Computed values

compound & space group & case & functional & remark & result & measured \\
\hline
MgCd$_2$HgTe$_4$ & P3m1 & P3m1 order with 30% unlike pairs & HSE & - & energy relative to the P3m1 order with 20% unlike pairs -0.484 meV/atom & - \\
URhIn & P-62m & +0.5% biaxial strain in the (0001) plane & r²SCAN & - & net moment 0.77 μB/atom & - \\
TiVO$_4$ & I4$_1$md & - & MGGAC & - & net moment 0.17 μB/atom & - \\
InBr & Cmcm & - & PET-OMAD-S+D3(BJ) (machine-learned potential) & without LO-TO splitting & top optical phonon 112 cm-1 & - \\
Li$_5$Ge & R32 & - & MACE-MPA-0 (machine-learned potential) & doubtful: the cell is unstable against strain in DFT & elastic constant C44 12.62 GPa; Poisson's ratio (Hill average) 0.344 & - \\
MgAu2SnSe4 & I-4 & - & r2SCAN+SOC & - & computed band gap 0.00 eV & - \\
Ba$_2$Ir$_3$O$_8$ & C2/m & - & EV93 & doubtful: the average over energy may be far from the value at the Fermi level itself, and can even change the other way & density of states within about 0.4 eV of the Fermi level 0.471 states/eV per atom & - \\
LaNiSb & P6$_3$/mmc & - & r²SCAN & - & density of states within about 0.4 eV of the Fermi level 0.516 states/eV per atom & - \\
Zn2InSb2 & I4/mmm & - & r²SCAN & - & computed band gap 0.00 eV & - \\
RuCu$_4$Ag$_4$ & I4/mmm & - & HISS & - & net moment 0.20 μB/atom & - \\
Pb$_2$CuReO$_6$ & Fm$\bar{3}$m & - & GGA-PBEsol & - & energy of formation -1.17 eV/atom & - \\
inverse spinel Mg$_2$TiO$_4$ & Imma & +3% biaxial strain in the (010) plane & r²SCAN & - & mean electron mass 1.38 m_e & - \\
beta-Pt$_2$Si & - & +1.5% shear strain between [1-100] and [11-20] & MACE-MPA-0 (machine-learned potential) & - & energy relative to the unstrained cell -0.020 meV/atom; shear stress -0.009 GPa & - \\
PdV$_2$S$_6$ & C2/m & - & r2SCAN+D3(BJ) & - & mean distance from the S site to its 3 nearest neighbours 2.358 Å & - \\
Ba$_3$Sr$_3$SnPb$_2$Ge$_3$ & C2 & - & rev-vdW-DF2 & - & volume 36.0 Å³/atom & - \\
36H-SiC & P3m1 & -2.25% biaxial strain in the (0001) plane & HSE & - & strain normal to the (0001) plane 0.478 % & - \\
NbB$_3$ & R$\bar{3}$m & - & HSE & - & computed band gap 0.00 eV & - \\
Zr$_3$In$_2$Ga & P4/mmm & -2.25% uniaxial strain along [100], other dimensions held & PET-OMat-S (machine-learned potential) & - & energy relative to the unstrained cell 5.334 meV/atom; uniaxial stress, positive in tension -3.738 GPa & - \\
Co$_2$Pt$_7$ & P$\bar{3}$1m & on the lattice of Rh2Pt7 & HSE & - & computed band gap 0.00 eV & - \\
AgBiTe$_2$ & P4/mmm & - & HSE & - & computed band gap 0.00 eV & AgBiTe2 (rocksalt (B1), Fm-3m): band gap 0.3 eV \\
CaAuAs & P-6m2 & -2.4% uniaxial strain along [1-100] & r2SCAN+D3(BJ) & - & density of states within about 0.2 eV of the Fermi level 0.236 states/eV per atom; mean Fermi velocity 4.476 10⁵ m/s & - \\
chalcopyrite AgAlS$_2$ & - & -2% biaxial strain in the (100) plane & HSE & - & volume 21.0 Å³/atom & unstrained AgAlS2 (I-42d): volume 20.80 Å³/atom (diffraction) \\
TlCuTiSe3 & P21/m & - & PET-OMAD-S (machine-learned potential) & - & volume 21.9 Å³/atom & - \\
TiMoRuCo$_3$ & R3m & - & GGA-PBEsol & - & lattice constant a 4.663 Å; lattice constant c 11.86 Å; density 9.408 g/cm³; mean distance to the nearest neighbour 2.464 Å & - \\